We ran B3LYP on CuAlTe₂ (copper aluminium ditelluride) (space group I4̄2d, No. 122) (remark: without LO-TO splitting) and found that its highest Γ-point phonon frequency is 311 cm⁻¹.
We ran r²SCANh on monazite-type strontium chromate(VI) (remark: without LO-TO splitting) and found that its highest Γ-point phonon frequency is 992 cm⁻¹. In the lab, it shows a highest zone-centre phonon of 970 cm⁻¹ (single crystal, Raman spectroscopy).
We ran HSE06 hybrid DFT on KAsTeO₆ (space group P312, No. 149) (remark: without LO-TO splitting) and found that its highest Γ-point phonon frequency is 743 cm⁻¹.
When Li₈TaO₆ (space group P1̄, No. 2) is calculated with r2SCAN meta-GGA (remark: without LO-TO splitting), the highest Γ-point phonon frequency is 697 cm⁻¹.
When cubic gallium monophosphide is calculated with HSEsol (remark: without LO-TO splitting), the highest Γ-point phonon frequency is 371 cm⁻¹. Experiment gives GaP (F-43m) a highest zone-centre phonon of 367 cm⁻¹ (zinc blende, Raman spectroscopy).
We ran r²SCAN+rVV10 on ScGaO₃ (space group Pna2₁, No. 33) (remark: without LO-TO splitting) and found that its highest Γ-point phonon frequency is 790 cm⁻¹.
We ran HSEsol on chalcopyrite cadmium germanium diphosphide (space group I4̄2d, No. 122) (remark: without LO-TO splitting) and found that its highest Γ-point phonon frequency is 403 cm⁻¹.
When SrCaMnTiO₆ (space group Pma2, No. 28) is calculated with r²SCAN+U (remark: without LO-TO splitting), the highest Γ-point phonon frequency is 861 cm⁻¹.